DFT results

Compound, Space group, System, Functional, Remark, Result, experimental value
Mg₃Ag, Immm, -, PBE, -, average DOS within approximately ±0.4 eV of the Fermi level 0.316 states/eV per atom; Drude plasma energy ħω_p averaged over directions 6.691 eV; direction-averaged ρλ 12.65 10⁻¹⁶ Ω m², -
Pt₂STe, R3m, "2D sheet, 1 layer", optB88-vdW, doubtful: it includes the strain energy of another functional's geometry, formation energy from the elements -0.1 eV atom⁻¹, -
anatase HfO₂, I4₁/amd, -, MACE-MPA-0+D3(BJ) (machine-learned potential), -, V/N 14 Å3/atom, HfO2 (P21/c): volume = 11.53 Å³/atom (diffraction)
LuSc₂F₉, Cmmm, "neutral vacancy on the F sublattice (site 3 of 4), 24-atom cell, from the pure elements", PBEsol, -, ΔE_f 6.5 eV, -
Mn2SeTe, P4mm, -, LDA, -, total magnetic moment per atom 0.7 μB per atom, -
Li₂CoAlO₄, C2/m, -, PET-OMat-S+D3(BJ) (machine-learned potential), -, V/N 8 Å3/atom, -
(010)-oriented Al₂GeSiO₇ surface, Cm, 7.8 Å film, rigid-ion Morse (force field), -, surface energy per unit area 2.4 J/m², -
fluorite-type PtAl2, Fm-3m, "(110) surface, 6.3 Å film", PET-MAD-S 1.6 (machine-learned potential), -, surface energy per unit area 1.5 J/m², -
(001)-oriented Na₄SnS₄ surface, P4̄2₁c, 14.0 Å film, WC, -, EA 3.7 eV, -
AlSb, -, "film, in (100) orientation,, about 14 Å thick, with P for the outermost Sb", r2SCAN+rVV10, -, electron work function 4.5 eV, -
(100)-oriented TaWO₄ surface, Cmmm, 10.5 Å film, PBE, -, electron work function 4.1 eV, -
(112̄0)-oriented ZrSiC₂ surface, R3m, 9.9 Å film, LDA, -, valence band maximum below the vacuum level 3.9 eV, -
TaNb₃N₄, Cm, "O-on-N substitution (next to 6 Nb), 1 in 12", r²SCAN, -, cell length a 7.707 Å; b-axis length 2.948 Å; c 7.708 Å; average bond length at the dopant site (6 nearest neighbors) 2.252 Å; relative change in volume per atom 0.131 %, -
Al₈GeP₇, Cm, close pair, r²SCAN, -, calculated width of the largest electronic gap close to E_F 0.887 eV; calculated energy of the lowest unoccupied state relative to the highest occupied state 0.887 eV, -
(100)-oriented YVO₄ surface, I4₁/amd, 10.7 Å film, PBE+U, doubtful: it includes the strain energy of another functional's geometry, surface energy per unit area 0.5 J/m², -
(001)-oriented C49 ZrSi₂ surface, -, 7.3 Å film, PBE, doubtful: it includes the strain energy of another functional's geometry, surface energy per unit area 1.6 J/m², -
(101)-oriented L10 NiPt surface, P4/mmm, 17.4 Å film, PBE, -, surface energy per unit area 1.7 J/m², -
3R-MoS₂, -, "neutral Mo on the S site (site 2 of 2), under -1% of biaxial strain in the (0001) plane, 36-atom cell", rev-vdW-DF2, -, average outward relaxation of the first-neighbor shell around the defect 0.001 Å; greatest distance moved by any host atom 0.113 Å, -
K2Sn2O3, I213, "In substituting for Sn, 1 in 8", LDA, doubtful, net spin magnetisation per cell 0.407 μB; maximum local spin moment 0.152 μB, -
Li₃NbS₄, P4̄3m, -, HSE06, -, calculated width of the largest electronic gap close to E_F 3.796 eV; calculated energy of the lowest unoccupied state relative to the highest occupied state 3.796 eV, -
GaInO₃, R32, -, PBE0@PBE, -, calculated band gap 3.9 eV, "GaInO3 (β-Ga2O3 type, C2/m): band gap = 3.3 eV (approximate)"
(112̄0)-oriented GaAlPAs surface, P3m1, 7.9 Å film, r²SCAN, -, surface energy per unit area 0.8 J/m², -
rock-salt HfN, Fm-3m, "(001) surface, 11.3 Å film", PW91, -, average DOS within approximately ±0.2 eV of the Fermi level 0.323 states/eV per atom, -
ZrZnP, P31m, "As-on-P substitution (next to 3 Zn and 6 Zr), 1 in 9", RPBE, -, average DOS within approximately ±0.4 eV of the Fermi level 0.532 states/eV per atom, -
(110)-oriented zircon-type HfSiO₄ surface, -, 11.6 Å film, PW91, -, EA 3.3 eV, -
SnSi3Ge4, P3m1, "Bi substituting for Sn, 1 in 4", r²SCAN, doubtful: it includes the strain energy of another functional's geometry, substitution energy E_sub 1.1 eV, -
Hf2ZrS2Se4, Cm, -, PBE0@PBE, -, calculated band gap 1.8 eV, -
(111)-oriented Ta surface, Im3̄m, 13.3 Å film, PBEsol, -, surface energy per unit area 3.0 J/m², "Ta (bcc, Im-3m): mean surface energy = 2.8 J/m²"
Mn3Co3As2P, P-6, -, MACE-MPA-0 (machine-learned potential), -, compression modulus 138 GPa, -
SrCuP, P6₃/mmc, "neutral vacancy on the Cu sublattice, 24-atom cell", PBEsol, -, average outward relaxation of the first-neighbor shell around the defect 0.053 Å; greatest distance moved by any host atom 0.086 Å, -
CdSnPbCl₆, P312, -, LDA, -, compression modulus 50 GPa, -
La₃YTa₂Nb₂O₁₆, C2, -, MACE-MPA-0 (machine-learned potential), -, v_t (polycrystal) 2.778 km s⁻¹; θ_D from elastic constants 385.8 K, -